First-principles data

Crystal  Space group  Case  Theory  Calculated band gap [eV]  experiment
ordered InSb0.5As0.5  P-4m2  -  PBE0  0.0  InSb0.5As0.5 (alloy, zinc blende, F-43m): band gap = 0.11 eV (film, 5 K, magneto-infrared transmission)
hexagonal gallium phosphide (10-10) surface  -  d_slab = 6.7 Å  PBE0@PBE  3.0  GaP (wurtzite, P63mc): band gap = 2.13 eV (nanostructure, 4 K)
Mg2SnS3 (010) surface  Immm  d_slab = 13.7 Å  HSE06 hybrid DFT  1.5  -
Bi (bismuth)  -  (11-20) film, around 12 angstroms thick, outermost bismuth swapped out for tin  HSEsol  0.0  -
beta-Si3N4  P63/m  -  GGA-PBE  4.3  Si3N4 (amorphous): band gap = 5.0 eV (approximate value)
ordered Sn0.125Si0.875  C2/m  -  HSE06@PBE  0.8  -
ordered Mg0.5Zn0.5F2  I4_1md  -  HSE06@PBE  7.3  -
Sc4GaAlN6  C2/m  -  PBE0  2.4  -
HgGaAlO4 (11-20) surface  R3m  d_slab = 7.8 Å  DFT-LDA  1.2  -
ordered CdSe0.75Te0.25  Pmm2  -  GGA-PBE  0.3  -
Ir (iridium)  -  (001) slab, d_slab = 13.4 Å  WC  0.0  bulk Ir (Fm-3m): band gap = 0 eV (a metal, no gap)
BeSiCTe  R3m  sheet, 2-layer-thick film  PBE+D3(BJ)  0.0  -
GaBi  -  (110) film, about 9 Å thick, with As for the outermost Bi  HSEsol  0.4  -
ordered TiS0.5Te1.25Se0.25  -  sheet  HSEsol  0.0  -
w-boron nitride (10-10) surface  P6_3mc  d_slab = 8.8 Å  HSE06@PBE  5.2  bulk BN (hexagonal, P63/mmc): band gap = 6.5 eV (approximate value)
ZrCo3B2  P6/mmm  -  AM05  0.0  -
InTaS2Se2  Pm  -  HSE06 hybrid DFT  0.6  -
BeGeAs2  R3m  (11-20) surface, 7.7 Å film  GGA-PBE  0.3  -
LiGaSe2  I-42d  -  HSE06@PBE  3.1  band gap = 3.3 eV (powder, diffuse reflectance)
TiO2 (titanium dioxide)  P6_3/mmc  -  HSE03  4.7  TiO2 (phase not stated): band gap = 3.03 eV (300 K)
ordered W0.5Mo0.5S2  Pm  sheet, 2-layer-thick film  HSE06@PBE  1.8  W0.5Mo0.5S2 (alloy, P63/mmc): band gap = 2.2 eV (1 layer, 300 K, scanning tunnelling spectroscopy)
MnAs (manganese arsenide)  Pnma  (001) slab, d_slab = 11.9 Å  rev-vdW-DF2  0.0  bulk MnAs (P63/mmc): band gap = 0 eV (a metal, no gap)
SnGeBi4Se8  Cm  sheet, 1 layer  HSEsol  0.2  -
LiSbO3  R-3  (11-20) surface, 5.2 Å film  GGA-PBEsol  2.0  -
NbPtS4  -  sheet  GGA-PBE  0.0  -
ordered SrZr0.5Ti0.5O3  Fm-3m  -  GW (G₀W₀@PBE)  4.0  -
NaLaOSe (11-20) surface  R3m  d_slab = 12.0 Å  HSE06@PBE  2.6  -
rock salt strontium sulfide (001) surface  Fm-3m  d_slab = 9.0 Å  HSE06@PBE  3.6  bulk SrS (Fm-3m): band gap = 4.32 eV (an indirect gap, at an unstated temperature)
Cu (copper)  -  (111) slab, d_slab = 16.5 Å  PBE+D3  0.0  bulk Cu (Fm-3m): band gap = 0 eV (a metal, no gap)
ordered W0.25Mo0.75Se1.5Te0.5  Pm  -  GW (G₀W₀@PBE)  1.0  -
ordered Ba0.25Sr0.75Cl2  Pm-3m  -  HSE06 hybrid DFT  6.6  -
AlGa2As3 (11-20) surface  P3m1  d_slab = 10.0 Å  r2SCAN+D3(BJ)  1.1  -